DFT results

* CoNiAs (Pnma): MACE-MPA-0 (machine-learned potential) formation energy -0.21 eV atom⁻¹
* Y₂ScNiCu₂Al₃ (Amm2), neutral native Al interstitial (Alᵢ), pure-element reservoirs, 36-atom supercell: r2SCAN meta-GGA formation enthalpy 1.16 eV
* Ir₄Zn₅(110) surface (I4/mmm), 22.5 Å thick film: DFT (PBEsol) WF 5.21 eV
* Al₇P₆Sb (R3), Ge-for-P substitution (Ge_P) (site 2 of 2), site fraction 1/24: r2SCAN meta-GGA lattice constant a 10.41 Å, c 9.687 Å, ⟨d⟩ from the doped site to its 4 NNs 2.452 Å, ΔV/V (per-atom volumes) 0.546 %
* TiAl₄ (I4/m): PBEsol+DMFT largest screened d-shell local moment in the paramagnetic phase 0.237 μ_B, largest instantaneous d-shell moment m_inst 1.679 μ_B, QP mass enhancement 1.117
* YbZnPb(10-10) surface (P6₃mc), 4.1 Å thick film: MACE-MPA-0 (machine-learned potential) specific surface energy 0.75 J/m²
* YW4O12 (I4/mmm): DFT (PBEsol) near-Fermi-level density of states (DOS, window half-width ≈ 0.4 eV) 0.208 states/eV per atom
* NiSe (P-3m1), sheet, 1 layer: r²SCAN+rVV10 avg. NN distance rNN 2.303 Å, thickness between the outermost atoms 3.228 Å, lattice constant a 3.678 Å
* YCuAs₂ (C2/m), Al-for-As substitution (Al_As) (4-fold site), site fraction 1/16: DFT (PBEsol) (remark: doubtful: the cells may differ in a second way, such as a distortion that only some of them made, so their differences needn't come from the stated change) energy of substitution 1.93 eV
* CaYIr₂Ga (Imm2): HSEsol calculated bandgap energy 0.00 eV
* HgZn₂Te₃(010) surface (Imm2), 13.2 Å thick film: DFT-LDA EA 3.89 eV
* SnAsTe3 (P-1), I substituting for Te (4-fold site), 1 in 18: HISS near-Fermi-level density of states (DOS, window half-width ≈ 0.4 eV) 0.306 states/eV per atom
* MgAuSb (I-4m2), Te-for-Sb substitution (Te_Sb), doped at 1 in 8, biaxially strained by -2% in the (001) plane: WC near-Fermi-level density of states (DOS, window half-width ≈ 0.4 eV) 0.210 states/eV per atom
* wolframite-type MgWO4 (P2/c), Ir substituting for W, 1 in 8: DFT-LDA (remark: doubtful: differences from other cells or methods may come from unequal k-meshes, smearings or other settings) maximum local spin moment 1.350 μ_B
* mercury selenide (Pmmn): Stillinger-Weber (force field) average volume per atom 32.3 Å^3/atom [measured: HgSe (F-43m): volume = 27.98 Å³/atom (diffraction)]
* WMoSn (I4/mmm): DFT-LDA near-Fermi-level density of states (DOS, window half-width ≈ 0.4 eV) 0.409 states/eV per atom
* dimolybdenum carbide(010) surface (Pnnm), 5.2 Å thick film: r²SCAN+SOC near-Fermi-level density of states (DOS, window half-width ≈ 0.2 eV) 0.846 states/eV per atom
* Zn₆S₅Se (C222), neutral native Zn interstitial (Znᵢ), pure-element reservoirs, 24-atom supercell: r²SCAN+D4+SOC (remark: doubtful: it includes the strain energy of another functional's geometry) formation enthalpy 3.35 eV
* CdSn₄Se₅(110) surface (I4/mmm), 11.8 Å thick film: SCAN+rVV10 (remark: doubtful: it includes the strain energy of another functional's geometry) specific surface energy 0.22 J/m²
* Pd3Se2 (R32), (0001) surface, 13.0 Å film: HSE06 hybrid DFT calculated bandgap energy 0.00 eV
* CaMgCu(110) surface (P2₁/c), 8.3 Å thick film: HSE06 hybrid DFT near-Fermi-level density of states (DOS, window half-width ≈ 0.2 eV) 0.478 states/eV per atom
* LaNi9In2 (P4/mbm), (100) surface, 4.1 Å film: r²SCAN+rVV10 near-Fermi-level density of states (DOS, window half-width ≈ 0.2 eV) 0.876 states/eV per atom, spin polarization near the Fermi level -57.66 %, maximum local spin moment 0.624 μ_B
* MoVC₂, slab model of the (10-10) surface, ~10 Å thick, outermost C replaced by B: HSE06 hybrid DFT near-Fermi-level density of states (DOS, window half-width ≈ 0.2 eV) 0.401 states/eV per atom
* Rh2O3(II)-type Fe2O3 (Pbcn), (100) surface, 6.9 Å film: r2SCAN meta-GGA calculated bandgap energy 0.00 eV [measured: Fe2O3 (hematite, R-3c): band gap = 2.1 eV (n-type)]
* GaFeN₂ (P-4m2): AM05 (remark: doubtful: it includes the strain energy of another functional's geometry) enthalpy of mixing ΔH_mix from the F-43m end members GaN and FeN 342.4 meV per atom
* SrCaAg(110) surface (C2/m), 16.1 Å thick film: DFT (PBEsol) specific surface energy 0.64 J/m²
* Be₂Hg₂STe₃ (Pmm2): HSE06 hybrid DFT calculated largest gap near EF 0.927 eV, calculated E_LUMO − E_HOMO 0.927 eV
* Ag₂PdCd (P4/mmm): DFT (PBEsol) near-Fermi-level density of states (DOS, window half-width ≈ 0.4 eV) 0.260 states/eV per atom
* Pt₃Ag₄ (R3), Au-for-Ag substitution (Au_Ag) (site 1 of 2), site fraction 1/16: r2SCAN meta-GGA lattice constant a 7.521 Å, c 6.977 Å, ⟨d⟩ from the doped site to its 12 NNs 2.854 Å, ΔV/V (per-atom volumes) 0.070 %
* BSF (P2₁/m), neutral vacancy on the F sublattice (V_F), calculated in a cell of 24 atoms: rVV10 total magnetization of the cell 1 μ_B, maximum local spin moment 0.389 μ_B
* NaHgSe (C2/m), (010) surface, 13.4 Å film: HSE06 hybrid DFT calculated bandgap energy 2.49 eV
* YNi₄GaAl₂(11-20) surface (R-3m), 10.0 Å thick film: HISS (remark: doubtful: it includes the strain energy of another functional's geometry) specific surface energy 1.72 J/m²